DFT results

Pt2Sn3 [#194] was studied in DFT (r2SCAN), where its mean atomic volume equals 22 A^3/atom. When it is measured, the volume is 21.08 Å³/atom (diffraction). Within DFT-PBEsol, Pt4Ag3Au5 [#189] is found to have an E_f of 0.0 eV/atom. The (111) surface of Co10GeB3 [Fm-3m] was studied in DFT (r2SCAN), where its surface energy σ equals 2.2 J m-2. Within DFT (r2SCAN), the (001) Cs3AsO surface [#8] (remark: perhaps lowered by a distortion) is found to have a surface energy σ of 0.2 J m-2. Nb [#229] was studied in DFT (r2SCAN), where its density equals 8.57 g/cm³, its cohesive energy equals 6.43 eV/atom and its D(EF) equals 1.418 per eV per atom. As measured, it has a density of 8.6 g/cm³ (fibre) and a cohesive energy of 7.57 eV per atom (0 K). Within DFT (r2SCAN), the (010) surface of BaAcSiO3N [Pnma] is found to have a surface energy σ of 1.1 J m-2. KBiO3 [Fd-3m] was studied in DFT (r2SCAN), where its density equals 5.93 g/cm³, its decomposition energy ΔEd (compound minus competing phases) equals 19 meV atom⁻¹ and its cohesive energy equals 3.60 eV/atom. GaAlAs2 [P63mc] was studied in r²SCAN+rVV10, where its net magnetization equals 0.0 μB per atom. Within DFT (r2SCAN), the (101) surface of ScTiCo2Si2 [P21/m] (remark: on (101), next to Co, Si and Ti) is found to have a r2SCAN dissociative adsorption energy of N2 (adjacent fragments) of -1.44 eV. ZnBeF4 [Cmcm] was studied in a hybrid's calculation of manganese's light (HSE06 ΔSCF on r²SCAN+U's structure, scaled to measurement), where its Mn²⁺ photoluminescence (PL) energy equals 2.17 eV. Within DFT (r2SCAN), the (01-12) LiHF2 surface [#166] is found to have an ionisation energy of 9.2 eV. CsTi2TaS6 [P-6c2] was studied in DFT (r2SCAN), where its E_f equals -1.5 eV/atom. Mo13N24 [#166] was studied in r²SCAN+rVV10, where its net magnetization equals 0.0 μB per atom. LiAgAu2Ti2O6 [#63] was studied in DFT (r2SCAN), where its mean atomic volume equals 12 A^3/atom. Within hybrid DFT (HSE06), Al2SeO6 [#136] is found to have a theoretical bandgap energy of 3.8 eV. Within DFT (r2SCAN), CaTh(PO4)2 [#4] is found to have an E_f of -3.2 eV/atom.